DFT results

RbReCl6 in No. 148 by r2SCAN+rVV10 -> local magnetic moment on Re 1.25 μB
Rb2MgTlSb2 in No. 72 by r2SCAN+rVV10 -> orbital-resolved DOS at E_F for Tl 6s (eV⁻¹ per Tl atom) 0.20, orbital-resolved DOS at E_F for Tl 6p (eV⁻¹ per Tl atom) 0.038, orbital-resolved DOS at E_F for Sb 5s (eV⁻¹ per Sb atom) 0.004, orbital-resolved DOS at E_F for Sb 5p (eV⁻¹ per Sb atom) 0.24
Ba2LaSbO6 in No. 12 by r2SCAN -> distance between the nearest antimony and oxygen atoms 2.00 Å, distance between the nearest lanthanum and oxygen atoms 2.36 Å, distance between the nearest barium and oxygen atoms 2.75 Å
Ba4TeSe3 in No. 47 by r2SCAN+rVV10 -> elastic stiffness constant C44 14.6 GPa, elastic stiffness constant C55 39.1 GPa, elastic stiffness constant C66 14.7 GPa
Rb2PbNp2Se6 in No. 12 by r2SCAN+rVV10 -> average Bader volume of Rb 29.5 Å^3, average Bader volume of Pb 26.3 Å^3, average Bader volume of Np 20.5 Å^3, average Bader volume of Se 38.4 Å^3
CaRuSi3 in No. 107 by r2SCAN -> density of states at the Fermi level 0.39 per eV per atom
NiPt2F8 in No. 12 by r2SCAN+U -> zz component of the Ni electric-field-gradient tensor in its principal axis system -2.20 ×10²¹ V/m², Ni-site field-gradient asymmetry parameter 0.12, magnitude of the Ni quadrupole coupling constant 8.63 MHz, position of the highest-frequency peak in the nickel NQR spectrum 4.33 MHz
CrCuAl2 in P4/mmm by r2SCAN -> magnitude of the Cu quadrupole coupling constant 26.5 MHz, position of the highest-frequency peak in the copper NQR spectrum 13.2 MHz, zz component of the Al electric-field-gradient tensor in its principal axis system 1.47 ×10²¹ V/m², Al-site field-gradient asymmetry parameter 0.94, magnitude of the Al quadrupole coupling constant 5.22 MHz, position of the highest-frequency peak in the aluminum NQR spectrum 1.40 MHz
La3CoIn in P63/mmc by r2SCAN -> Im ε_inter at ħω = 3 eV 14, Im ε_inter at ħω = 5 eV 6.9
Rb2Tl2PoO6 in No. 12 by r2SCAN -> m_h* (7° from a*) 7.0 mₑ, hole effective mass along [010] 8.5 mₑ, hole effective mass at 7° from the c axis 42 mₑ
FrNa5P2 in No. 71 by r2SCAN+rVV10 -> n-type DOS effective mass 0.12 mₑ, conduction-band effective DOS at 300 K 1e+18 cm⁻³, CB1–CB2 separation 1.71 eV, m_h 1.4 mₑ, m_dh* 3.8 mₑ, effective density of states in the valence band at 300 K 1.9e+20 cm⁻³
Y3Mg2RhPt2Zn in No. 38 by r2SCAN -> L* value 75, CIE a* 10, CIE b* 3, C* 11
Mg2Co5SiB2 in P4/mbm by r2SCAN -> density of states at the Fermi level 0.22 per eV per atom
La3Fe4CmO12 in No. 6 by r2SCAN+U -> electron mass parallel to the c-axis 6.6 mₑ, electron effective mass along b 15 mₑ, electron effective mass along a 29 mₑ
CuMg7O8 in P4/mmm by r2SCAN -> zz component of the Cu electric-field-gradient tensor in its principal axis system 3.50 ×10²¹ V/m², Cu-site field-gradient asymmetry parameter 0.00, magnitude of the Cu quadrupole coupling constant 18.6 MHz, position of the highest-frequency peak in the copper NQR spectrum 9.31 MHz
ν-DyBO3 in No. 2 by r2SCAN -> average QTAIM charge of Dy 2.27 e, average QTAIM charge of B 2.41 e, average QTAIM charge of O -1.56 e
Sr6ZnGa3 in No. 11 by r2SCAN -> n(Zn 3d) per atom summed over filled states 10, normalized first moment of the occupied Zn 3d projected density of states about E_F -7.14 eV, n(Ga 4s) per atom summed over filled states 1.5, normalized first moment of the occupied Ga 4s projected density of states about E_F -5.73 eV, n(Ga 4p) per atom summed over filled states 3.1, normalized first moment of the occupied Ga 4p projected density of states about E_F -1.21 eV
Na3MnRh2Se6 in No. 12 by r2SCAN -> net spin moment 0.3 μB/atom
PdRhIrS4 in Imma by r2SCAN -> average interband ε₂ between 800 and 2500 nm 13
B5H9 in I4mm by r2SCAN+rVV10 -> effective mass of electrons 1.10 mₑ
cubic Cr3B7O13Br boracite by HSE06 -> max abs(m) in Cr atomic spheres 3.17 μB
Sc2Cu2Sn in Cmmm by r2SCAN -> orbital-resolved DOS at E_F for Sc 3d (eV⁻¹ per Sc atom) 1.35, orbital-resolved DOS at E_F for Cu 3d (eV⁻¹ per Cu atom) 0.099, orbital-resolved DOS at E_F for Sn 5s (eV⁻¹ per Sn atom) 0.031, orbital-resolved DOS at E_F for Sn 5p (eV⁻¹ per Sn atom) 0.32
Fr2KCrH6 in No. 225 by r2SCAN -> distance between the nearest chromium and hydrogen atoms 1.77 Å, distance between the nearest potassium and hydrogen atoms 2.76 Å, distance between the nearest francium and hydrogen atoms 3.24 Å
Sr3SeS2 in No. 164 by r2SCAN+rVV10 -> band-gap shift per unit pressure -41.7 meV/GPa, calculated derivative of the band gap with respect to ln V 2.16 eV, calculated dE_g^dir/d ln V 1.86 eV, bulk modulus (K) 51.7 GPa
TlCdGaF6 in No. 74 by r2SCAN shifted to the HSE06 gap -> static index of refraction (electronic only) 1.62, high-frequency dielectric constant 2.61, n at 589 nm 1.64, static electronic birefringence 0.003, Δn at 589 nm 0.003, constringence 44
cubic Na2WO4 by r2SCAN shifted to the HSE06 gap -> static index of refraction (electronic only) 1.79, high-frequency dielectric constant 3.22, n at 589 nm 1.82, constringence 40, photon energy at which the direct absorption coefficient reaches 1 μm⁻¹ 6.76 eV, calculated absorption onset relative to the band gap 0.00 eV; vs experiment: refractive index = 1.679 (powder, at 589 nm, grain immersion)
Rh2FeSb in No. 139 by r2SCAN -> G 72.3 GPa, Young's modulus of elasticity 193 GPa, Poisson's ratio ν 0.34, theoretical density 10.7 g/cc, bulk modulus (K) 196 GPa, universal anisotropic index 0.17
Tl2BeBr4 in No. 11 by r2SCAN+rVV10 shifted to the HSE06 gap -> photon energy at which the direct absorption coefficient reaches 1 μm⁻¹ 4.28 eV, calculated absorption onset relative to the band gap 0.17 eV, photon energy at which the direct absorption coefficient reaches 10 μm⁻¹ 4.71 eV, direct absorption coefficient at 589 nm 0.00 per μm, ideal solar cell efficiency η (thickness L = 0.5 μm, direct absorption) 0.0 %
MgZn3S4 in No. 215 by r2SCAN -> n-type DOS effective mass 0.22 mₑ, conduction-band effective DOS at 300 K 2.5e+18 cm⁻³, CB1–CB2 separation 0.84 eV, m_h 0.92 mₑ, m_dh* 2.7 mₑ, effective density of states in the valence band at 300 K 1.1e+20 cm⁻³
Ba3LaSe4 in No. 65 by r2SCAN+rVV10 -> elastic stiffness constant C44 17.5 GPa, elastic stiffness constant C55 51.4 GPa, elastic stiffness constant C66 17.9 GPa
PrPd2As2 in I4/mmm by r2SCAN -> n(As 4p) per atom summed over filled states 3.5, normalized first moment of the occupied As 4p projected density of states about E_F -4.37 eV
Tl2ErBr5 in C2/c by r2SCAN+rVV10 (remark: 4f levels left out) -> calculated energy band gap 3.5 eV